Calculated properties

2H-GaCuO2 (space group P63/mmc), at 3 GPa | PBE | computed band gap: 0.9 eV; vs measured: GaCuO2 (delafossite) at ambient pressure: optical gap 3.6 eV (direct absorption edge)
galena (lead sulfide) (space group Fm-3m) | RPBE | shear modulus (Hill average): 28.16 GPa | Young's modulus (Hill average): 70.43 GPa | elastic constant C11: 108.1 GPa | elastic constant C12: 16.54 GPa | elastic constant C44: 20.11 GPa; vs measured: shear modulus 34.3 GPa (treated as isotropic solid), Young's modulus 70.2 GPa (300 K, ultrasonic pulse-echo), C11 127 GPa (rock salt, 300 K), C12 28.9 GPa (galena, 298 K), C44 24.8 GPa (galena, single crystal, 298 K)
Mn2Sn2O7 (space group Fd-3m) | PBE+U | lattice constant a: 10.25 Å
HfNb3Al2C2 (space group P3m1) | PBEsol | density of states within about 0.2 eV of the Fermi level: 0.371 states/eV per atom
Cu2CoSnS4 (copper cobalt tin sulfide) (space group Fmm2) | PBEsol+U | largest spin moment on one atom: 2.188 μB
rock-salt yttrium nitride | PET-OMAD-S (machine-learned potential) | volume: 14 Å³/atom; vs measured: volume 14.50 Å³/atom (diffraction)
wurtzite aluminum antimonide, -0.75% (10-10) biaxial strain | LDA | energy relative to the unstrained cell: 1.194 meV/atom | mean in-plane stress, positive in tension: -0.904 GPa
TiTa (space group P4/mmm) | LDA | density of states within about 0.2 eV of the Fermi level: 1.534 states/eV per atom | mean Fermi velocity: 3.683 10⁵ m/s
Cr2OTeI2 (space group Pmm2) | r2SCAN+rVV10 | density of states within about 0.2 eV of the Fermi level: 0.435 states/eV per atom | spin polarisation near the Fermi level: 84.03 % | largest spin moment on one atom: 3.504 μB
CuAu-type InGaAs2, -0.75% (001) biaxial strain | PET-MAD-S 1.6 (machine-learned potential) | volume: 25 Å³/atom
Pt2SnTe6 (space group P-3m1) | PBE+D3(BJ)-ATM | density of states within about 0.2 eV of the Fermi level: 0.482 states/eV per atom
Pb2ZrHfO6 (space group P4mm) | HSE06 | computed smallest direct gap: 3.735 eV
Hf3Nb3C5 (space group Cm), -2% (100) biaxial strain | PBE | lattice constant a: 5.653 Å | lattice constant b: 9.456 Å | lattice constant c: 5.481 Å | density: 10.48 g/cm³ | mean distance to the nearest neighbour: 2.154 Å | shortest distance from Nb to its first shell of neighbours: 2.104 Å
FePtNi2 (space group P4mm) | MACE-MPA-0 (machine-learned potential) | shear modulus (Hill average): 92.39 GPa | Young's modulus (Hill average): 241.9 GPa | elastic constant C11: 356.1 GPa | elastic constant C12: 107.2 GPa | elastic constant C13: 174.7 GPa | elastic constant C33: 274.2 GPa
Hf2ZrV (space group Imm2), (001) plane strained biaxially by +1%, remaining dimensions unchanged | PBEsol | net magnetic moment: 0.5 μB/atom
Fe11Ni (space group P-6m2), lattice fixed to that of Ru11Ni | PBEsol | density of states within about 0.4 eV of the Fermi level: 1.454 states/eV per atom | spin polarisation near the Fermi level: -73.56 % | largest spin moment on one atom: 2.767 μB
Bi2SbTe3 (space group P3m1), -2% (0001) biaxial strain | PET-OMAD-S+D3(BJ) (machine-learned potential) | volume: 30 Å³/atom
SrCaRu2O6 (space group I-42m), +2% (001) biaxial strain | PBEsol (remark: doubtful) | net magnetic moment: 0.1 μB/atom
NiSnC (space group F-43m) | MACE-MPA-0 (machine-learned potential) | formation energy: 1.2 eV/atom
2H-WSe2 (space group P63/mmc), -2.25% biaxial strain in the (0001) plane, other dimensions held | GFN1-xTB (tight binding) | lowest optical phonon at the zone centre (negative if imaginary): 27.02 cm⁻¹
TaNbO5 (space group Pmc21), +1.2% (010) biaxial strain | PBEsol | lowest optical phonon at the zone centre (negative if imaginary): 43.55 cm⁻¹ | mean electronic relative permittivity: 4.189 | long-wavelength refractive index (mean over directions): 2.047
CdBe3S4 (space group P3m1) | PBEsol | computed band gap: 1.8 eV
Ta3MoO8 (space group Immm), at 20 GPa | PBEsol (remark: doubtful) | largest spin moment on one atom: 0.534 μB
Sn4S3Se3Te2 (space group Pm) | PBE+D3(BJ) | mean distance from the Sn site to its 6 nearest neighbours: 2.744 Å
CaCuSnO4 (space group I4mm) | PBE+D3(BJ) | volume: 12 Å³/atom
Au8TeS3Se4 (space group P3m1) | PBE+D3(BJ) | formation energy: 0.2 eV/atom
marcasite FeTe2 (space group Pnnm), +1% uniaxial strain along [010] | PET-OMat-S (machine-learned potential) (remark: without LO-TO splitting) | highest zone-center phonon frequency: 256 cm-1
clinoenstatite (magnesium metasilicate), sheared by +3.38% between the [010] and [001] axes | rigid-ion Morse (force field) | energy relative to the unstrained cell: 2.632 meV/atom | shear stress: 2.321 GPa
MgCdF4 (space group Cmmm) | PET-OMAD-S (machine-learned potential) | volume: 13 Å³/atom
RuCuAl2 (space group Cmmm) | PBEsol | longest distance from Ru to its first shell of neighbours: 3.049 Å
CdCr2SiO6 (space group P-3m1) | PBEsol | formation energy: -1.6 eV/atom
Cs2Sn2Cl3Br3 (space group P-4m2) | PBE+D3 | hole mass (harmonic mean over directions): 0.076 m_e